With LDA (VWN), we obtain for SnPb₄S₄Te (space group R3m, No. 160) (+1.5% [010] uniaxial strain) (remark: doubtful: the gap is so narrow that the bands may be crossed or inverted) a theoretical band gap of 0.0 eV.

With DFT-LDA, we obtain for Hg₂ClI (space group I4mm, No. 107) (+3% strain along the [110] axis, no transverse cell relaxation) a lowest optical phonon frequency at Γ (imaginary shown as negative) of 19.72 cm⁻¹.

Calculations on Al₂NiCo (space group P4/mmm, No. 123) with GGA-PBEsol (remark: without LO-TO splitting) yield a highest phonon wavenumber at q = 0 (without LO–TO splitting) of 387 cm⁻¹.

With GGA-PBEsol, we obtain for an ultrathin sheet of PtTe₂ a mean nearest-neighbor separation of 2.684 Å, a z_max − z_min of the atomic positions of 2.772 Å, an a-axis lattice constant of 3.980 Å and an average distance from the Te site to its 3 nearest neighbors of 2.684 Å.

Calculations on Ru₂TaTi (space group Fm-3m, No. 225) with GGA-PBEsol yield a mean atomic volume of 15 Å^3/atom.

Calculations on Ag₂Y (space group P6/mmm, No. 191) (fixed YGa₂ cell) with r²SCAN yield a lowest optical phonon frequency at Γ (imaginary shown as negative) of -99.86 cm⁻¹.

Calculations on Mo₂S₃Se (space group P3m1, No. 156) with PET-MAD-S 1.6+D3(BJ) (machine-learned potential) yield a mean atomic volume of 18 Å^3/atom.

With GGA-PBE, we obtain for TaLuO₄ (space group P-4m2, No. 115) (at 9 GPa) a mean atomic volume of 11 Å^3/atom. Experimentally, TaLuO4 (P2/c) at ambient pressure has a volume of 11.92 Å³/atom (diffraction).

With SCAN, we obtain for TiTaAl6 (space group Cmmm) a theoretical band gap of 0.0 eV.

With GGA-PBEsol, we obtain for Co₆NbAl (space group P4/mmm, No. 123) a density of states within about 0.2 eV of the Fermi energy of 1.214 states/eV per atom, a DOS spin polarization near EF of -27.82 % and a maximum atom-resolved spin moment of 0.768 Bohr magnetons.

With PBE+D3(BJ), we obtain for BiVC2 (space group P63mc) (+2.4% biaxial strain in the (0001) plane) (remark: without LO-TO splitting) a highest phonon wavenumber at q = 0 (without LO–TO splitting) of 705 cm⁻¹.

Calculations on SnGeTe2 (space group R-3m) (+2.4% biaxial strain in the (0001) plane) with DFT-LDA yield a lowest optical phonon frequency at Γ (imaginary shown as negative) of -64.74 cm⁻¹.